Simulation summary

[DFT-LDA] Sb2TeS2, two-dimensional crystal: ionization potential = 5.31 eV
[r²SCAN+rVV10] WMoS4 [C2/m], sheet, 2 layers: ionization potential = 5.56 eV
[DFT (PBEsol)] ordered Al0.5In0.5N [R3m], (11-20) face, 9.9 Å thick: ionization potential = 5.26 eV
[WC] HfGeO4 [I-4m2], (100) surface, 7.7 Å film: ionization potential = 6.68 eV
[r²SCAN+rVV10] GeH [P-3m1], sheet, 1 layer: ionization potential = 5.00 eV
[PBE+D3(BJ)] rutile GeO2 [P42/mnm], (001) surface, 5.8 Å film: ionization potential = 8.06 eV
[DFT (PBEsol)] potassium copper sulfide KCuS2 [Cmcm], (100) face, 5.4 Å thick: ionization potential = 4.50 eV
[DFT-LDA] GeSb2Se4 [R3m], two-dimensional crystal, layer count 1 (remark: doubtful): ionization potential = 5.92 eV
[DFT (PBEsol)] ZnSiN2 [P3m1], (11-20) face, 10.7 Å thick: ionization potential = 5.05 eV
[DFT (PBEsol)] cesium lead bromide CsPbBr3 [I4/mcm], (100) face, 16.2 Å thick: ionization potential = 5.77 eV [experiment: CsPbBr3 (perovskite, Pnma): ionisation energy 5.5 eV (film, ultraviolet photoelectron spectroscopy)]
[PBE+D3(BJ)] In2GaSe3 [Cm], sheet, 1 layer (remark: doubtful): ionization potential = 5.84 eV
[PBEsol+D3(BJ)] In3GaN4 [Cm], (010) surface, 6.9 Å film: ionization potential = 5.37 eV
[DFT (PBE)] Sn2GeSi [C2/m], (001) surface, 7.5 Å film, hydrogen-capped: ionization potential = 4.86 eV
[DFT (PBE)] In2GaSb3 [I-4m2], (100) surface, 9.2 Å film: ionization potential = 4.53 eV
[DFT (r2SCAN)] ordered Sn0.5Ge0.5 [F-43m], (110) face, film thickness: 4.3 Å, termination: H: ionization potential = 5.04 eV
[PBE0@PBE] YN, (001) film, about 15 Å thick, with La for the outermost Y (remark: doubtful): ionization potential = 2.97 eV
[DFT (PBEsol)] tantalum vanadium nitride Ta2VN3 [P-62m], (10-11) face, 4.8 Å thick: ionization potential = 4.05 eV
[PBEsol+SOC] rocksalt BaSe [Fm-3m], (001) face, 9.8 Å thick: ionization potential = 4.10 eV [experiment: BaSe (cubic, Fm-3m): ionisation energy 4.7 eV (298 K, photoelectric threshold)]
[PBEsol+D3] InAl2BP4 [P3m1], (11-20) face, 9.4 Å thick: ionization potential = 5.03 eV
[DFT (PBE)] In4AlP2As3 [R3m], (11-20) face, 6.4 Å thick: ionization potential = 5.14 eV
[PBE+D3(BJ)] Hf3S5Se [Cm], two-dimensional crystal, layer count 1: ionization potential = 6.04 eV
[DFT (PBEsol)] bromellite (BeO), (10-10) face, 14.0 Å thick: ionization potential = 7.12 eV
[DFT (PBE)] CdMnBr3Cl, two-dimensional crystal: ionization potential = 5.96 eV
[DFT (PBE)] lithium indium telluride LiInTe2 [P3m1], (11-20) face, 4.6 Å thick: ionization potential = 5.78 eV
[PBE+D3(BJ)] ordered Ga0.75Al0.25As [Cm], (010) face, 6.1 Å thick: ionization potential = 5.37 eV
[r²SCAN+D3(BJ)] Ga2SeS [P63mc], sheet, 3 layers (remark: doubtful): ionization potential = 6.14 eV
[DFT (PBE)] Cu2O [Pn-3m], (111) surface, 7.5 Å film: ionization potential = 4.87 eV [experiment: ionisation energy 5.62 eV (cuprite, simple cubic, (111) face, 300 K, photoemission with 6 eV laser light)]
[revTPSS] vacancy-ordered double perovskite Cs2TiCl6, (111) face, 17.6 Å thick: ionization potential = 6.68 eV
[DFT (PBEsol)] potassium bismuth sulfide KBiS2 [R-3m], (10-10) face, 7.2 Å thick: ionization potential = 4.40 eV
[HSE06@PBE] sodium barium phosphide NaBaP [P-62m], (10-10) face, 6.8 Å thick: ionization potential = 2.98 eV
[DFT (r2SCAN)] MgZnSSe [P3m1], (11-20) face, 8.1 Å thick: ionization potential = 6.40 eV
[PBE0@PBE] Cs2O [R-3m], (11-20) surface, 8.5 Å film: ionization potential = 3.53 eV